When HfLuRbO4 [No. 10] is calculated with r2SCAN+rVV10, the mean atomic volume is 17.6 Å³ per atom.
We ran DFT-r2SCAN on SbAsO4 [No. 11] and found that its mean atomic volume is 15.3 Å³ per atom. Measurements on it find a volume of 14.65 Å³/atom (diffraction).
We ran DFT-r2SCAN on Zn2SrN2 [No. 164] and found that its mean atomic volume is 13.4 Å³ per atom.
We ran DFT-r2SCAN on HfAlF7 [No. 4] and found that its mean atomic volume is 11.6 Å³ per atom.
We ran DFT-r2SCAN on Ca2Ge3 [P4/mbm] and found that its mean atomic volume is 22.9 Å³ per atom.
When GaNH2F2 [No. 38] is calculated with r2SCAN+rVV10, the mean atomic volume is 9.5 Å³ per atom.
We ran DFT-r2SCAN on Ta2O3F4 [P4/m] and found that its mean atomic volume is 16.8 Å³ per atom.
When Ti2PoO6 [No. 162] is calculated with r2SCAN+rVV10, the mean atomic volume is 11.8 Å³ per atom.